[the study of a defect (r²SCAN+rVV10, against HSE06's band edges)] In2GeTe6 [C2/c], interstitial H: E_form (mid-gap Fermi level, growth conditions favoring the defect) = 0.84 eV
[r²SCAN+rVV10] HfCo2 [P6/mmm], no spin: V/N = 13.9 Å³ per atom [experiment: HfCo2 (Fd-3m): volume = 13.68 Å³/atom (diffraction)]
[r2SCAN] YBiSc2(BO3)4 [P-1, no. 2], (01-1) surface: γ_surf = 0.76 J/m2
[HSE06] Al3SbBr6 [P63]: calculated Eg = 3.12 eV
[r²SCAN+rVV10] PbZn4SnO4 [P1]: V/N = 15.5 Å³ per atom
[r²SCAN+rVV10] Pb3BiTe4 [Pm-3m, no. 221], H(i): partial atomic volume of a single added H atom = 2.3 Å³, change in total magnetic moment of the cell on adding one H atom = 0.00 Bohr magnetons
[r2SCAN] Cs4Zn3F10 [Cmce, no. 64]: V/N = 18.3 Å³ per atom [experiment: volume = 18.35 Å³/atom (293 K, diffraction)]
[r²SCAN+U] Sn4W4O17 [P1, no. 1]: rigidity modulus = 44 GPa, tensile modulus = 109 GPa
[r2SCAN] Ba2HfOsO6 [Fm-3m, no. 225]: maximum magnetic moment on an individual atom = 0.99 Bohr magnetons, saturation magnetisation μ_0M_s = 0.17 T, spin polarization ratio at the Fermi energy (absolute value) = 100 %, energy of the lowest non-ferromagnetic order relative to the ferromagnetic state = 74 meV per magnetic atom
[r²SCAN+rVV10, against HSE06's band edges] BiCuI4 [P4_122, no. 91], H(i): position of the defect's donor level below E_CBM = 1.38 eV, EA − EV = 1.57 eV, ionization energy of the deepest defect level, measured from the nearer band edge = 1.00 eV
[r2SCAN] Na15LiRh8F48 [P3, no. 143]: E_form = -2.36 eV atom⁻¹
[r2SCAN] SrPtO3 [Pbca, no. 61], (010) surface: semilocal ionization energy = 4.05 eV, χ (semilocal DFT) = 1.75 eV
[r2SCAN] ScHfFe4 [P6_3mc, no. 186], (11-22) surface: γ_surf = 2.28 J/m2
[r2SCAN] La2TiRuO6 [P21/c]: bulk modulus = 190 GPa
[r²SCAN+U] Cu2Ta4O11 [C2/c], (10-1) surface: E_vac − E_VBM = 5.66 eV
[r2SCAN] Ba2Sc8Mg7Zr16C19 [R-3m, no. 166]: bulk modulus = 80 GPa
[r2SCAN] Al3RhO6 [Pc]: rigidity modulus = 137 GPa, tensile modulus = 347 GPa
[r2SCAN] BaMgO2 [R-3m]: crystal density = 5.46 g/cc, E_compound − E_competing phases = 362 meV/atom, energy of cohesion = 4.86 eV atom⁻¹
[r2SCAN] Cu2MgTe2 [P-3m1, no. 164]: E_form = -0.36 eV atom⁻¹
[r2SCAN] MnFeSi2As2 [C2/m]: net magnetic moment μ = 0.00 μB/atom
[r2SCAN] rock-salt ScN [Fm-3m], interstitial H: binding energy of an extra hydrogen atom to the host lattice = -1.06 eV, partial atomic volume of a single added H atom = 2.6 Å³, change in total magnetic moment of the cell on adding one H atom = 0.00 Bohr magnetons
[r2SCAN] Sc3Hf2Si3 [P6_3/mcm, no. 193], (0001) surface: γ_surf = 1.69 J/m2
[HSE06] La2WN4 [Aea2, no. 41]: calculated Eg = 1.69 eV
[r2SCAN] Ac3GeS2 [I4/mmm, no. 139], (001) surface: WF = 2.03 eV
[r²SCAN+rVV10] SmRhO3 [P2_1/m, no. 11] (remark: 4f moments left out): net magnetic moment μ = 0.00 μB/atom
[r²SCAN+rVV10] CsZr12Si12Sb8Te4 [Fmmm, no. 69]: bulk modulus = 46 GPa
[r2SCAN] ZnWO4 (zinc tungstate) [F-43m, no. 216]: STH binding energy = 0.63 eV, depth of the in-gap state of the self-trapped hole = 1.50 eV
[r2SCAN] Sc8Ti13C19 [P-3, no. 147]: rigidity modulus = 132 GPa, tensile modulus = 312 GPa
[r2SCAN] Cu4SiP11 [P-4, no. 81], (110) surface: γ_surf = 0.82 J/m2
[r2SCAN] Zr2GaSi3 [Pmma, no. 51], (103) surface: γ_surf = 1.53 J/m2
[the study of a defect (r²SCAN+rVV10, against HSE06's band edges)] InAl2AsP2 [Cmc2_1, no. 36], Si(P): E_form (mid-gap Fermi level, growth conditions favoring the defect) = 1.08 eV
[r2SCAN] Na6MgCd3Sb2O12 [P2, no. 3]: bulk modulus = 96 GPa